Calculated properties

[HSE06] AgInTe2 in No. 122, +2.25% axial strain in the [110] direction: mean atomic volume = 34 Å3/atom; vs measured: unstrained AgInTe2 (I-42d): volume = 33.02 Å³/atom (diffraction)
[r2SCAN] PbCdSn2S4 in No. 10 (remark: without LO-TO splitting): highest phonon wavenumber at q = 0 (without LO–TO splitting) = 248 1/cm
[Stillinger-Weber (force field)] ordered ZnS0.2Te0.8 in No. 119: lowest optical-branch frequency at the BZ center (negative for an imaginary mode) = 48.84 1/cm
[HSE06] In3Al4Sb7 in No. 160: computed minimum vertical band gap = 1.231 eV
[r2SCAN+D3(BJ)] YBO2S in Cmc21 (remark: doubtful): harmonic average of the effective mass of holes over crystal directions = 0.953 m_e
[r2SCAN] CaLaAuNi in No. 38, in the CaLaIrNi lattice: density of states within about 0.2 eV of the Fermi energy = 0.712 states/eV per atom, avg. Fermi velocity v_F = 3.685 10⁵ m/s
[PET-OMAD-S (machine-learned potential)] Ir2SbAsSe2 in No. 4: mean atomic volume = 19 Å3/atom
[PBEsol] Ti3Al2 in No. 166: bulk modulus = 117 GPa